Computed values

compound; space group; system; functional; result; experiment
ZnBeSe2; Pna21, no. 33; -; r2SCAN+rVV10; formation energy -0.87 eV per atom; -
V2O5; C2/m, no. 12; -; r2SCAN+U+rVV10; formation energy -2.22 eV per atom; V2O5 (Pmmn): formation enthalpy = -1600 kJ/mol (298 K)
RuSbTe4; Pm, no. 6; non-spin-polarized; r2SCAN+rVV10; volume 27.7 Å³ per atom; -
Si2Se3; Cmcm, no. 63; -; r2SCAN+rVV10; formation energy -0.41 eV per atom; -
WCu; P-3, no. 147; -; r²SCAN; net magnetic moment 0.00 μB per atom; -
MgTe; P6422, no. 181; -; r2SCAN+rVV10; volume 29.7 Å³ per atom; MgTe (P63mc): volume = 33.00 Å³/atom (diffraction)
Ba2BiSbO6; R-3, no. 148; -; r²SCAN; formation energy -2.24 eV per atom; -
BaSrTc2O6; I4/mmm; -; HSE06; theoretical band gap 2.86 eV; -
Cu5C2S; P1, no. 1; non-spin-polarized; r²SCAN; volume 12.9 Å³ per atom; -
Fe4Mo3O14; P42/mnm, no. 136; -; r2SCAN+U; net magnetic moment 0.00 μB per atom; -
CoPtGa2Te6; C2/m; -; r2SCAN+rVV10; net magnetic moment 0.00 μB per atom; -
MnP-type CoP; -; -; PBEsol; "logarithmic mean energy of the phonons that couple 27.1 meV; product of λ and the phonons' mean square energy 272 meV²"; -
RhVS3; P3m1; -; r2SCAN+rVV10; "largest atomic moment 1.09 μB; magnetisation 0.00 T; size of the spin polarisation at Fermi level 0.00 %; lead of parallel spins over the best other order -72 meV per magnetic atom"; -
Rb3Cu2Cl9; C2/c; -; HSE06; formation energy -1.13 eV per atom; -
Co2Te3; P-31c; -; r2SCAN+rVV10; "shear modulus 43 GPa; Young's modulus 107 GPa"; -
SrMnWO6; P2/c, no. 13; -; r2SCAN+U; net magnetic moment 0.00 μB per atom; -